Simulation summary

MoVS₂Se₂ [R3m], under biaxial strain of -0.8% in the (0001) plane by r2SCAN+D3(BJ) -> D(E) averaged from about 0.2 eV below to about 0.2 eV above E_F 0.147 states/eV per atom, electron spin polarization in an energy window around E_F -64.35 %, maximum local spin moment 0.998 μ_B, strain energy per atom 1.855 meV atom⁻¹, direction-averaged in-plane stress σ_ip (positive for tension) -1.920 GPa
double perovskite RuLa₂LiO₆, under biaxial strain of +2.4% in the (001) plane by TM -> maximum local spin moment 1.930 μ_B, median photon energy hν for optical transitions 5.977 eV; vs observed: unstrained RuLa2LiO6 (P21/c): ordered moment = 2.2 μB (powder, for Ru, neutron diffraction)
C8H6N2O2Te4 [P-1], +2% biaxial strain in the (010) plane, other dimensions held by v2-sregTM (remark: doubtful: the gap is so narrow that the bands may be crossed or inverted) -> computed minimum direct band gap 0.196 eV
In₃Ir₂Co [P3̄m1] by DFT (PBEsol) -> D(E) averaged from about 0.2 eV below to about 0.2 eV above E_F 0.474 states/eV per atom, electron spin polarization in an energy window around E_F 38.13 %, maximum local spin moment 0.783 μ_B, MCA energy (positive for easy-axis anisotropy) 0.028 meV atom⁻¹, magnetocrystalline anisotropy constant K (K > 0 for an easy axis) 0.283 MJ/m³, orbital magnetic moment μ_L of the most magnetic species 0.042 μ_B
AuSrO₂ [R3̄m] by MACE-MPA-0 (machine-learned potential) -> minimum optical phonon frequency ω_min at the Γ point (imaginary modes negative) 82.02 cm-1
ordered Hf₀.₅Zr₀.₅O₂ [I4₁/a], under biaxial strain of +1% in the (001) plane by DFT (PBEsol) -> ε_s 83.5; vs observed: Hf0.5Zr0.5O2 (alloy): static permittivity = 61 (10 nm film, 1 kHz, zero bias, oxygen-deficient (0.1 s ozone dose), mixed orthorhombic/tetragonal, small-signal capacitance)
InPd₆Gd₂ [P3̄m1] by HSE06 hybrid DFT -> electron spin polarization in an energy window around E_F 4.58 %, G_Hill 25.31 GPa, isotropic Young's modulus in the Voigt–Reuss–Hill (VRH) scheme 70.48 GPa, stiffness matrix element C11 176.2 GPa, stiffness matrix element C12 76.75 GPa, stiffness matrix element C13 88.71 GPa
VRbBr₃ [P6₃/mmc], -0.75% uniaxial deformation along [11̄00] by MACE-MPA-0 (machine-learned potential) -> strain energy per atom 0.139 meV atom⁻¹, uniaxial stress (tension positive) -0.183 GPa
Ca2MnI6 [P-31m], at 2 GPa by rMGGAC -> net magnetization 0.56 Bohr magnetons per atom
Ni₄Ti₃Ge₄ [Immm], under biaxial strain of +1% in the (001) plane by PET-OMat-S (machine-learned potential) -> cell volume per atom 14.2 Å^3/atom
C2H6Zn [P21/c] by DFT-LDA (remark: without LO-TO splitting) -> highest optical phonon frequency at Γ 3010 cm-1
Al₄NiCo₅Nb₂ [I4/mmm] by OFR2 -> E_form -0.46 eV/atom
NbSnBaNaO₆ [F4̄3m] by DFT-LDA -> computed bandgap energy 3.30 eV
MgGa2SiN4 [I-42m] by SevenNet-0 (machine-learned potential) -> G_Hill 89.23 GPa, isotropic Young's modulus in the Voigt–Reuss–Hill (VRH) scheme 229.2 GPa, stiffness matrix element C11 258.8 GPa, stiffness matrix element C12 135.6 GPa, stiffness matrix element C13 146.6 GPa, stiffness matrix element C33 220.7 GPa
Ta2VFe3 [R-3m], +4.5% biaxial strain in the (0001) plane, other dimensions held by DFT (PBEsol) -> D(E) averaged from about 0.2 eV below to about 0.2 eV above E_F 1.204 states/eV per atom, electron spin polarization in an energy window around E_F -5.90 %, maximum local spin moment 0.966 μ_B, orbital magnetic moment μ_L of the most magnetic species 0.084 μ_B, strain energy per atom 82.90 meV atom⁻¹, direction-averaged in-plane stress σ_ip (positive for tension) 20.92 GPa
manganese aluminum boride MAB phase [Cmmm], parallel (FM) spin order by r2SCAN meta-GGA -> net magnetization 0.93 Bohr magnetons per atom
VTiZrN₃ [P3m1], under biaxial strain of -4.5% in the (112̄0) plane by DFT-LDA -> D(E) averaged from about 0.2 eV below to about 0.2 eV above E_F 0.528 states/eV per atom, strain energy per atom 77.53 meV atom⁻¹, direction-averaged in-plane stress σ_ip (positive for tension) -29.37 GPa
InGa3PAs3 [Pmm2], on the lattice of InGa3PSb3 by TM -> computed bandgap energy 0.00 eV
Sn₂LaBaO₆ [P4/mmm] by r2SCAN meta-GGA -> mean distance to the closest neighbouring atom 2.248 angstrom, a-axis lattice constant 4.179 angstrom, lattice parameter c 8.389 angstrom, mean distance d_avg of the 6 nearest atoms from the Sn site 2.097 angstrom
Mn₂BaF₆ [P3̄1m] by SCAN -> maximum local spin moment 4.618 μ_B
Au₄RhSc₅ [P4/mmm] by SevenNet-l3i5 (machine-learned potential) -> minimum optical phonon frequency ω_min at the Γ point (imaginary modes negative) 30.40 cm-1
Zn6Sn [R-3m] by r2SCAN meta-GGA -> cell volume per atom 17.0 Å^3/atom
Mn₂C [Pnnm], parallel (FM) spin order by HSE06 hybrid DFT -> computed bandgap energy 0.00 eV
GaSrSiH [P3m1], under biaxial strain of -2.4% in the (101̄0) plane by HSE06 hybrid DFT (remark: doubtful: two programs disagree under PBEsol) -> mean distance to the closest neighbouring atom 2.086 angstrom, shortest Ga–X distance (X in the first shell) 1.742 angstrom, longest Ga bond length in the first coordination shell 1.742 angstrom